| Formula | Space group | System | Method | Computed minimum direct energy gap [eV] | experimental value |
|---|---|---|---|---|---|
| Mg3SeTe2 | P3m1 | -0.5% (0001) biaxial strain | DFT (PBE) | 1.904 | - |
| ordered AlP0.75As0.25 | Amm2 | - | DFT (PBE) | 1.468 | - |
| ordered Na2Mo0.5W0.5O4 | F-43m | uniaxial strain ∥ [110]: +1.2% | optB88-vdW | 4.506 | - |
| Al3Tl3P3SbAs2 | P31m | - | B3LYP | 1.032 | - |
| LaLuZr2O7 | Imma | - | r²SCAN0 | 5.762 | - |
| ordered Si0.5Ge0.5 | R-3m | -1% (11-20) biaxial strain | DFT (PBE) | 0.752 | - |
| ordered Sc0.5In0.5N | P4/mmm | strained +1.12% in shear between [100] and [001] | DFT (PBEsol) | 0.858 | - |
| ordered Mg0.5Zn0.5O | P3m1 | strained +1.5% in shear between [1-100] and [11-20] | HSE06@PBE | 3.441 | Mg0.5Zn0.5O (alloy, P63mc): band gap 4.5 eV (film) |
| ordered Cd0.5Zn0.5WO4 | P2 | - | vdW-DF-cx | 2.937 | - |
| Zr3Se2S4 | P-1 | +1% biaxial strain in the (001) plane | HSE06@PBE | 2.199 | - |
| ordered Sn0.75Ge0.25O | Cm | - | LAK | 1.995 | - |
| M-YTaO4 | C2/c | - | TPSS | 4.358 | optical gap 5.0 eV (single crystal, absorption edge from Tauc plots of polarized transmittance) |